When Cl2 In1 Tl1 (Pmmn, #59) is calculated with r2SCAN+rVV10, the average electron effective mass is 0.37 m_e.
When Sr2(CO3)(SeO3) (P21/m) is calculated with PBEsol, the mean atomic volume is 14 Å³ per atom.
When Ag1 Li1 Te1 (P4/nmm, #129) is calculated with r2SCAN+rVV10, the mean atomic volume is 23 Å³ per atom.
When YbCd2P2 (P-3m1) is calculated with r2SCAN, the mean atomic volume is 22 Å³ per atom.
We ran r2SCAN on Ba2 In1 O6 Sb1 (Fm$\bar{3}$m, #225) and found that its electronic contribution to the dielectric constant from r2SCAN is 4.26.
When Cu3 K3 P2 (R$\bar{3}$m, #166) is calculated with r2SCAN, the mass density is 3.32 g/cc, the signed distance to the hull of all other phases (positive above) is -48 meV per atom and the atomization energy per atom is 3.04 eV atom⁻¹.
When TiP2Se2S4 (Fdd2) is calculated with r2SCAN, the mass density is 2.62 g/cc, the signed distance to the hull of all other phases (positive above) is 5 meV per atom and the atomization energy per atom is 3.78 eV atom⁻¹.
We ran HSE06 on RbVF6 (R-3) and found that its computed E$_g$^dir is 5.19 eV.
When Ba5 Mg30 P7 (P4/mmm, #123) is calculated with r2SCAN, the mass density is 2.64 g/cc, the signed distance to the hull of all other phases (positive above) is 72 meV per atom, the atomization energy per atom is 2.45 eV atom⁻¹ and the electronic DOS g(E$_F$) is 0.30 per eV per atom.
When Be1 C1 N2 (Cmc2$_1$, #36) is calculated with r2SCAN, of the electrons alone, the index of refraction is 2.249 and the n$_{max}$ − n$_{min}$ is 0.756.
When AgHgScI6 (P312) is calculated with r2SCAN+rVV10, the mass density is 5.86 g/cc, the signed distance to the hull of all other phases (positive above) is 59 meV per atom and the atomization energy per atom is 2.62 eV atom⁻¹.
We ran at 0 K, r2SCAN+rVV10 on K2 Mg1 Se4 Sn1 (I$\bar{4}$2m, #121) and found that its largest linear electro-optic coefficient at constant strain is 4.26 pm/V, its maximum clamped electro-optic figure of merit n³r is 46.7 pm/V and its clamped n³r/ε in the optimal direction (ε parallel to the applied field) is 5.96 pm/V.
When La1 Li1 O6 Ti2 (C2/m, #12) is calculated with HSE06, the computed E$_g$^dir is 4.80 eV.
We ran r2SCAN on orthorhombic ZnSiN2 (Pna21) and found that its DOS effective mass of electrons m$_{de}$ is 0.34 m_e, its electron effective mass in the lightest direction is 0.33 m_e, its electron effective mass in the heaviest direction is 0.38 m_e, its energy separation to the next conduction band at the CBM is 2.28 eV, its hole density-of-states effective mass is 4.14 m_e and its smallest principal effective mass of holes is 0.60 m_e.
We ran r2SCAN+rVV10 on In2GaSbSe3 (P3m1) and found that its mean atomic volume is 29 Å³ per atom.
When Ca1 Ge2 Rh1 (Cmcm, #63) is calculated with isotropic Eliashberg theory in PBEsol, the isotropic Migdal–Eliashberg critical temperature is 3.9 K.
When Li3CuZn5 (P-3m1) is calculated with r2SCAN, the integrated solar absorptance A$_{sol}$ of an optically flat surface is 23 %, the −ε$_1$/ε$_2$ at 300 nm is 1.26, the R at 300 nm is 64 %, the visible light transmission (VLT) at 10 nm film thickness is 27 %, the difference in reflectivity between polarization directions at a wavelength of 300 nm is 4 points and the ratio of the two largest principal plasma energies (smaller/larger) is 0.95.
We ran r2SCAN+rVV10 on Ag1 Lu1 Te2 (I4$_1$/amd, #141) and found that its mean atomic volume is 28 Å³ per atom.
We ran r2SCAN+D4 on Bi2 Cl1 Lu1 O4 (P4/mmm, #123) and found that its magnetic moment per atom is 0.0 μB per atom.
When RbAgSe (Cmcm) is calculated with r2SCAN, the mean atomic volume is 32 Å³ per atom.
When H3 I1 S1 (P6$_3$mc, #186) is calculated with r2SCAN+D4, the formation energy is -0.1 eV atom⁻¹.
We ran HSE06 on H2 Mg1 (C2/m, #12) and found that its magnetic moment per atom is 0.0 μB per atom.
When NaSbF6 (P312) is calculated with r2SCAN, the mean atomic volume is 15 Å³ per atom. Measurements on NaSbF6 (Fm-3m) find a volume of 17.13 Å³/atom (diffraction).
When N3 O2 Sc1 Ta2 (Cmcm, #63) is calculated with r2SCAN, the formation energy is -2.2 eV atom⁻¹.
When Li3CoMnO5 (C2/m) is calculated with r2SCAN+U (remark: the magnetic order is undecided), the magnetic moment per atom is 0.0 μB per atom.
When Na2 O5 Rb4 Zn2 (C2/m, #12) is calculated with HSE06, the computed E$_g$^dir is 2.99 eV.
We ran rev-vdW-DF2 on Cl5 In2 N1 O2 (Amm2, #38) and found that its magnetic moment per atom is 0.0 μB per atom.
We ran r2SCAN on Cu3 Se4 V1 (Pmn2$_1$, #31) and found that its mean atomic volume is 21 Å³ per atom.
When ordered Na$_{0.25}$Li$_{0.75}$SrAs (P6$_3$mc, #186) is calculated with r2SCAN+rVV10, the magnetic moment per atom is 0.0 μB per atom.
When Ag3 Cs1 Se2 (C2/m, #12) is calculated with r2SCAN+rVV10, the m$_h$* along the heaviest direction is 5.88 m_e, the VB1–VB2 splitting at the VBM is 0.16 eV, the minimum interband spacing to the next-higher band over near-edge electron states is 1.15 eV, the minimum VB1–VB2 splitting over states near the VBM is 0.01 eV, the larger of the average electron and hole effective masses is 0.68 m_e and the e–h directional contrast is 9.7.
We ran r2SCAN on K7Se (P4/nmm) (no spin) and found that its formation energy is -0.4 eV atom⁻¹.
We ran r2SCAN on Sn8P7S (Fm-3m) and found that its formation energy is 0.0 eV atom⁻¹.